First-principles data

With DFT-r2SCAN, we obtain for rubidium auride in Pnma a volume of 36.0 Å³ per atom. In experiments on RbAu (Pm-3m), the volume is 34.41 Å³/atom (293 K, diffraction).

Calculations on Ba1 Ce1 N2 in P63/mmc with DFT-r2SCAN yield a volume of 18.4 Å³ per atom.

Calculations on ordered In0.5Ga0.5S in P-1 with DFT-r2SCAN yield a volume of 23.8 Å³ per atom.

With DFT-r2SCAN, we obtain for Ba1 Po2 in P42/mnm a volume of 52.0 Å³ per atom.

Calculations on thorium monotelluride in P-6m2 with DFT-r2SCAN yield a volume of 31.9 Å³ per atom. Experiment gives ThTe (Pm-3m) a volume of 27.96 Å³/atom (diffraction).

With DFT-r2SCAN, we obtain for H3 Ir1 Mg1 in P-3m1 a volume of 9.5 Å³ per atom.

With r2SCAN+rVV10, we obtain for Br2 Ge1 I2 Rb2 in I4/mmm a volume of 38.3 Å³ per atom.

Calculations on NaVO3 in R3c with DFT-r2SCAN yield a volume of 10.7 Å³ per atom. As measured, NaVO3 (Cc) has a volume of 13.74 Å³/atom (diffraction).

Calculations on Rh2CdSn in Fm-3m with DFT-r2SCAN yield a volume of 16.3 Å³ per atom.

Calculations on I1 Si1 Y2 in P-3m1 with DFT-r2SCAN yield a volume of 29.4 Å³ per atom.

With DFT-r2SCAN, we obtain for Ca1 Ga2 Zn3 in P6/mmm a volume of 18.1 Å³ per atom.

With DFT-r2SCAN, we obtain for Cd1 Na1 P1 in P63/mmc a volume of 22.6 Å³ per atom.

With DFT-r2SCAN, we obtain for Au1 Na1 Te1 in Pnma a volume of 30.2 Å³ per atom. In the lab, Au1 Na1 Te1 (P63/mmc) shows a volume of 25.54 Å³/atom (diffraction).

Calculations on Hg1 Mo1 O6 Sr2 in C2/m with DFT-r2SCAN yield a volume of 14.1 Å³ per atom.

With DFT-PBEsol, we obtain for CaPt2Zn2 in I4/mmm a volume of 18.2 Å³ per atom.

With DFT-r2SCAN, we obtain for Na5Y4Si4O16F in I-4 a volume of 12.0 Å³ per atom.

Calculations on KAuTe in P63/mmc with HSE06+D3 yield a volume of 28.6 Å³ per atom. Experiment gives it a volume of 30.36 Å³/atom (diffraction).

Calculations on I2 O2 Ta1 Tl1 in Amm2 with r2SCAN+rVV10 yield a volume of 25.3 Å³ per atom.

Calculations on Co1 Ge1 Hf1 in Pnma with DFT-r2SCAN yield a volume of 15.1 Å³ per atom.

With DFT-HSE06, we obtain for B2 O6 Pb1 Zn1 in R-3 a volume of 10.2 Å³ per atom.

Calculations on Pr2 Pt3 Sr1 in Cmcm with r2SCAN+rVV10 yield a volume of 24.7 Å³ per atom.

Calculations on Hf2 Li1 N3 in Cmcm with DFT-PBE yield a volume of 13.5 Å³ per atom.

With DFT-r2SCAN, we obtain for La1 Na1 O7 Ta2 in I-4m2 a volume of 14.7 Å³ per atom.

Calculations on Bi(BF4)F2 in Cm with r2SCAN+rVV10 yield a volume of 13.9 Å³ per atom.

With DFT-r2SCAN, we obtain for La2 Th2 Yb1 in R-3m a volume of 34.7 Å³ per atom.

With r2SCAN+rVV10, we obtain for BeF2 in P6/m a volume of 15.2 Å³ per atom. In experiments on BeF2 (P6222), the volume is 12.43 Å³/atom (diffraction).

Calculations on Al1 Mo2 Si3 in P4mm with DFT-r2SCAN yield a volume of 13.8 Å³ per atom.

With r2SCAN+rVV10, we obtain for In1 Na1 S4 Ta2 in R-3m a volume of 19.1 Å³ per atom.

With DFT-r2SCAN, we obtain for Li6 Na1 O6 Ta1 in R-3m a volume of 9.7 Å³ per atom.

Calculations on K1 S2 Sb1 in C2/c with DFT-PBE yield a volume of 31.2 Å³ per atom.

Calculations on Ba1 Sb2 Te5 in P4/mmm with DFT-r2SCAN yield a volume of 35.0 Å³ per atom.

With DFT-r2SCAN, we obtain for Au3 Ta1 Te4 in P-43m a volume of 31.1 Å³ per atom.